First-principles data

[PET-OMAD-S (machine-learned potential)] monoclinic PtIrGeSi (Pm), -3% (001) biaxial strain: atomic volume = 14.7 A^3/atom
[r2SCAN meta-GGA] hexagonal boron nitride (P63/mmc), ε_biax = +3.6% in the (0001) plane, all other strains zero: computed band gap E_g = 3.88 eV [experimental value: unstrained BN (hexagonal (h-BN), P63/mmc): band gap = 5.8 eV (reflection)]
[r2SCAN meta-GGA] BaPbTi2O6 (P4/mmm): computed band gap E_g = 2.27 eV
[GGA-PBEsol] hexagonal AlGaIn2O6 (P-6m2): computed band gap E_g = 1.79 eV
[HSE06@PBE] monoclinic HgCd3Te4 (Cm), +1% (100) biaxial strain: computed lowest direct band-gap energy E_dir = 0.894 eV [experimental value: Cd0.75Hg0.25Te (alloy, F-43m): optical gap = 1.03 eV (film, electrodeposited, annealed at 300 C, optical absorption)]
[GGA-PBE] wurtzite LiF (P63mc): atomic volume = 10.7 A^3/atom [experimental value: LiF (Fm-3m): volume = 8.17 Å³/atom (diffraction)]
[GGA-PBE] Co3PtPd8Ni4 (R3m): magnetic moment per atom = 0.68 μB per atom
[SevenNet-l3i5 (machine-learned potential)] AuNi3Sn4 (P2/m): enthalpy of formation = -0.23 eV/atom